Calculated properties

r2SCAN+rVV10 run on RbI3 (rubidium triiodide) (No. 62) finished: formation energy per atom = -0.91 eV atom⁻¹; vs measured: formation enthalpy = -345 kJ/mol (orthorhombic)
r2SCAN+D4 run on alpha-glycine (aminoethanoic acid) (No. 14) finished: formation energy per atom = -0.63 eV atom⁻¹; vs measured: formation enthalpy = -528.4 kJ/mol, or -0.5476 eV/atom (298.15 K, Active Thermochemical Tables evaluation)
PBEsol run on VO2F (Cc) finished: formation energy per atom = -2.47 eV atom⁻¹
r2SCAN+rVV10 run on YBC (No. 12) finished: formation energy per atom = -0.60 eV atom⁻¹
r²SCAN run on ScOsP (Pnma) finished: formation energy per atom = -1.06 eV atom⁻¹
r²SCAN run on MgBeSe2 (No. 122) finished: formation energy per atom = -1.16 eV atom⁻¹
r2SCAN+rVV10 run on CaBiO2I (No. 107) finished: formation energy per atom = -2.03 eV atom⁻¹
r²SCAN run on ZrRuH3 (No. 221) finished: formation energy per atom = -0.23 eV atom⁻¹
r²SCAN run on CaAg2Al3 (P6/mmm) finished: formation energy per atom = -0.30 eV atom⁻¹
r²SCAN run on ThPdSn (P-62m) finished: formation energy per atom = -0.72 eV atom⁻¹
r²SCAN run on YAlO3 (R-3c) finished: formation energy per atom = -3.61 eV atom⁻¹; vs measured: YAlO3 (perovskite, Pnma): formation enthalpy = -1813.4 kJ/mol (298 K)
r²SCAN run on Bi2SnS4 (No. 166) finished: formation energy per atom = -0.40 eV atom⁻¹